cubic Li<sub>4</sub>CaCu<sub>3</sub>F<sub>12</sub> (Im-3) / r2SCAN+U / average volume per atom 9.8 Å3/atom
monoclinic Sc<sub>8</sub>CoAg<sub>2</sub> (C2/m) / r2SCAN / average volume per atom 21.3 Å3/atom
monoclinic KCaI<sub>2</sub>Br (P2<sub>1</sub>/m) / r2SCAN+rVV10 / average volume per atom 39.1 Å3/atom
La2Ga3Ge (Fmmm) / r2SCAN / average volume per atom 23.5 Å3/atom
tetragonal RbAcTe<sub>4</sub> (P4/nbm) / r2SCAN+rVV10 / average volume per atom 38.9 Å3/atom
monoclinic La<sub>3</sub>In<sub>4</sub>Ga<sub>2</sub> (C2/m) / r2SCAN / average volume per atom 27.9 Å3/atom
monoclinic Pt<sub>5</sub>RhSe<sub>12</sub> (C2/m) / r2SCAN+rVV10 / average volume per atom 21.2 Å3/atom
Sc4GaBiN (Cmcm) / r2SCAN / average volume per atom 19.9 Å3/atom
triclinic CrO(PO<sub>4</sub>) (P-1) / r2SCAN+U+rVV10 / average volume per atom 12.2 Å3/atom
monoclinic AgVCl<sub>5</sub> (C2/c) / r2SCAN+U+rVV10 / average volume per atom 29.0 Å3/atom
RbCuPuTe2Se (P21/m) / r2SCAN+rVV10 / average volume per atom 32.2 Å3/atom
monoclinic C<sub>9</sub>H<sub>8</sub>MnO<sub>6</sub> (P2<sub>1</sub>) / r2SCAN+rVV10 / average volume per atom 9.4 Å3/atom [measured: volume 10.21 Å³/atom (293 K, diffraction)]